Simulation summary

When CuHg3 (P63/mcm, No. 193) is calculated with r2SCAN+D3, the rigidity modulus is 11.5 GPa and the Young's modulus E is 31.9 GPa.
We ran r2SCAN meta-GGA on Fe2AlB2 MAB phase (spin-unpolarized) and found that its mean atomic volume is 8.8 Å^3/atom. Experimentally, Fe2AlB2 (Cmmm) has a volume of 9.28 Å³/atom (diffraction).
When Sr3Y8CrF32 (P1) is calculated with r2SCAN0 (remark: the magnetic order is undecided), the maximum on-site magnetic moment is 3.09 μ_B and the μ_0M is 0.08 T.
We ran r2SCAN meta-GGA on PbZr2N2 (P4/nmm, No. 129) and found that its D_calc is 8.62 g/cm³, its cohesive energy E_c is 6.15 eV/atom and its total density of states (TDOS) at E_F is 0.344 per eV per atom.
When Ba2Ca2Sn3O10 (Cmce, No. 64) is calculated with r2SCAN+rVV10, the mean atomic volume is 13.8 Å^3/atom.
We ran r2SCAN meta-GGA on K2Ta3S6 (P63/mcm, No. 193) and found that its mean atomic volume is 21.5 Å^3/atom.
When Ca5LaGe3 (P3m1) is calculated with DFT (PBEsol), the mean atomic volume is 30.2 Å^3/atom.
We ran r2SCAN meta-GGA on B2AsP (I-42d, No. 122) and found that its rigidity modulus is 155 GPa and its Young's modulus E is 349 GPa.
When HfAl2(311) surface (Fd-3m, No. 227) is calculated with r2SCAN meta-GGA, the work function φ is 4.14 eV.
When FeCoSi2(001) surface (P21, No. 4) is calculated with r2SCAN meta-GGA, the specific surface energy is 2.18 J/m2.
We ran r2SCAN meta-GGA on Ca15CdIn31AlO64 (R3m, No. 160) and found that its net magnetization is 0.00 Bohr magnetons per atom.
When LiCa2CeSeS3 (Pnma, No. 62) is calculated with r2SCAN meta-GGA, the bulk elastic modulus is 44 GPa.
When NaHg2InTe4 (I-42m) is calculated with r2SCAN+rVV10, the calculated band gap E_g is 0.49 eV.
When MoB2(20-25) surface (R-3m, No. 166) is calculated with r2SCAN meta-GGA, the work function φ is 4.26 eV.
When HgSn6As2 (Fd-3m, No. 227) is calculated with r2SCAN meta-GGA, the rigidity modulus is 21 GPa and the Young's modulus E is 53 GPa.
When PbBi2O4 (P21, No. 4) is calculated with HSE06 hybrid DFT, the calculated band gap E_g is 2.44 eV.
When BaScTi5O3N5 (I4/mmm, No. 139) is calculated with r2SCAN meta-GGA, the net magnetization is 0.00 Bohr magnetons per atom.
When Cd8Sb2Te5(107) surface (C2/c, No. 15) is calculated with r2SCAN+rVV10, the specific surface energy is 0.39 J/m2.
We ran r2SCAN meta-GGA on interstitial O in Nb3Sb (Pm-3n) and found that its binding energy of an extra oxygen atom to the host lattice is 2.32 eV, its effective volume of one added oxygen atom is 10.8 Å^3 and its difference in total cell magnetic moment (with minus without one interstitial O atom) is 0.00 μ_B.
We ran r2SCAN meta-GGA on YPt3Be2 (P6/mmm) and found that its rigidity modulus is 103 GPa and its Young's modulus E is 259 GPa.
When corundum-type Mg4Ta2O9 is calculated with r2SCANh, the calculated lowest direct bandgap is 5.77 eV, the D_calc is 6.25 g/cm³ and the signed distance to the hull of all other phases (positive above) is -24 meV atom⁻¹.
We ran r2SCAN meta-GGA on Sr5O4 (I4/m, No. 87) and found that its mean atomic volume is 20.2 Å^3/atom.
When LuSc7RuPd5CuAu (P4/nmm, No. 129) is calculated with r2SCAN meta-GGA, the net magnetization is 0.00 Bohr magnetons per atom.
When BaSrSiO4 (P212121, No. 19) is calculated with r2SCAN meta-GGA, the mean atomic volume is 14.8 Å^3/atom.